Calculated properties

cubic GaCuRhIr (F4̄3m) by r2SCAN meta-GGA (remark: without LO-TO splitting) => highest zone-center phonon frequency 230 cm-1
orthorhombic Al₄V₃ (Immm) by DFT (PBEsol) (remark: without LO-TO splitting) => highest zone-center phonon frequency 430 cm-1
trigonal ordered Sn₀.₅Ge₀.₅ (P3m1) by GFN1-xTB (tight binding) (remark: without LO-TO splitting) => highest zone-center phonon frequency 264 cm-1
NiAs-type TiSe (P63/mmc), +2% biaxial strain in the (11-20) plane by HISS (remark: without LO-TO splitting) => highest zone-center phonon frequency 281 cm-1
tetragonal Ru₂NbV₃ (P4/mmm) by DFT (PBEsol) (remark: without LO-TO splitting) => highest zone-center phonon frequency 294 cm-1
B19 IrMo, -3% uniaxial strain along [001] by r2SCAN meta-GGA (remark: without LO-TO splitting) => highest zone-center phonon frequency 243 cm-1
tetragonal PtRu (P4/mmm), +3.6% shear strain between [100] and [001] by MACE-MPA-0 (machine-learned potential) (remark: without LO-TO splitting) => highest zone-center phonon frequency 176 cm-1
MoSSe (P21/m) by rVV10 (remark: without LO-TO splitting) => highest zone-center phonon frequency 425 cm-1; vs experimental value: MoSSe (P3m1): highest zone-centre phonon = 442 cm⁻¹ (film, 1 layer, 10 K, Raman)
cubic Al₂NiPt (Fm3̄m) by EAM (force field) (remark: without LO-TO splitting) => highest zone-center phonon frequency 258 cm-1
tetragonal CdNaKTe₂ (I4̄m2) by r²SCAN+D3(BJ) (remark: without LO-TO splitting) => highest zone-center phonon frequency 218 cm-1
cubic PtTa₃N (Pm3̄m), on the lattice of V3PtN by DFT (PBEsol) (remark: without LO-TO splitting) => highest zone-center phonon frequency 939 cm-1
rhombohedral BiInSe₂ (R3m) by PET-OMAD-S (machine-learned potential) (remark: without LO-TO splitting) => highest zone-center phonon frequency 139 cm-1